First-principles data

With RPBE, we obtain for a two-dimensional crystal of molybdenum diselenide (-1% biaxial strain in its plane) (remark: without LO-TO splitting) a highest zone-center phonon frequency of 332 cm-1.
Calculations on BaO (space group P4/nmm) with rev-vdW-DF2 (remark: without LO-TO splitting) yield a highest zone-center phonon frequency of 310 cm-1. Measurements on BaO (Fm-3m) find a highest zone-centre phonon of 146 cm⁻¹ (infrared TO mode).
With DFT-PBEsol, we obtain for AlBInN$_{3}$ (space group P3m1, trigonal) (remark: without LO-TO splitting) a highest zone-center phonon frequency of 1096 cm-1.
Calculations on HfNbNi2 (space group P4/mmm) (at 9 GPa) with PET-OMat-S (machine-learned potential) (remark: without LO-TO splitting) yield a highest zone-center phonon frequency of 217 cm-1.
Calculations on a two-dimensional crystal of Bi$_{2}$SeTe$_{2}$ (+2% biaxial strain in its plane) with PET-OMat-S+D3(BJ) (machine-learned potential) (remark: without LO-TO splitting) yield a highest zone-center phonon frequency of 155 cm-1.
Calculations on hexagonal GeSb4Te7 (space group P-3m1) (-1.2% biaxial strain in the (0001) plane) with rVV10 (remark: without LO-TO splitting) yield a highest zone-center phonon frequency of 163 cm-1.
With PET-MAD-S 1.6 (machine-learned potential), we obtain for AlGa$_{3}$N$_{2}$P$_{2}$ (space group Cmm2, orthorhombic) (remark: without LO-TO splitting) a highest zone-center phonon frequency of 559 cm-1.
Calculations on Na6AsBi (space group P-6m2) with DFT-PBEsol (remark: without LO-TO splitting) yield a highest zone-center phonon frequency of 207 cm-1.
With DFT-PBE, we obtain for CdZnS2 (space group P-4m2) (on the lattice of CdZnSe2) (remark: without LO-TO splitting) a highest zone-center phonon frequency of 240 cm-1.
With PET-OMat-S (machine-learned potential), we obtain for hcp yttrium (+0.75% uniaxial strain along [11-20]) (remark: without LO-TO splitting) a highest zone-center phonon frequency of 143 cm-1.
Calculations on LuTaO4 (space group P-4m2) (at 5 GPa) with DFT-PBEsol (remark: without LO-TO splitting) yield a highest zone-center phonon frequency of 682 cm-1.
With DFT-PBE, we obtain for titanium monosilicide (space group Cmmm, orthorhombic) (+1.5% biaxial strain in the (001) plane) (remark: without LO-TO splitting) a highest zone-center phonon frequency of 349 cm-1.